Computed values

r2SCAN meta-GGA gives Y3Rh4Zn (space group R-3m) a ρλ product along the least favorable axis of 16.9 ×10⁻¹⁶ Ω m².
r2SCAN+rVV10 gives MgSnTe2 (space group R-3m) a real part of the dielectric constant at a wavelength of 633 nm of 29 and an imaginary relative permittivity (2nk) at 633 nm of 11.
r2SCAN meta-GGA predicts that MnNiPdAu (space group I-4m2) has a Mn 3d PDOS at EF (states/eV/Mn atom) of 0.26, a Ni 3d PDOS at EF (states/eV/Ni atom) of 2.32, a Pd 4d PDOS at EF (states/eV/Pd atom) of 0.45 and an Au 5d PDOS at EF (states/eV/Au atom) of 0.18.
r2SCAN+rVV10 gives C14H13ClO4 (space group P-1) a number of electrons in occupied 3p states per Cl atom of 5.1 and a band center ε_3p − E_VBM of occupied Cl states of -2.90 eV.
r2SCAN meta-GGA gives La2Rh3Bi2 (space group I213) an ε2 at 3 eV excluding the intraband (Drude) term of 13 and an ε2 at 5 eV excluding the intraband (Drude) term of 10.
HSE06 hybrid DFT predicts that Cs4LiPu3O12 (space group Fmm2) has a calculated minimum direct energy gap of 2.34 eV.
r2SCAN with spin–orbit coupling predicts that Cs2HfBi2 (space group Ibam) has an energy separation of the spin-split valence bands of 0.00 meV, a k-linear spin-splitting coefficient of the valence band of 0.00 eV Å, a spin-splitting energy ΔE (CB) of 0.00 meV and a spin-splitting coefficient αCB of 0.00 eV Å.
In the lab, CaGa2 (P63/mmc) shows a formation enthalpy of -116 kJ/mol (give or take 0.05, at 298 K, by liquid-gallium solution calorimetry). r2SCAN meta-GGA gives AlB2-type CaGa2 an enthalpy of formation of -0.58 eV/atom.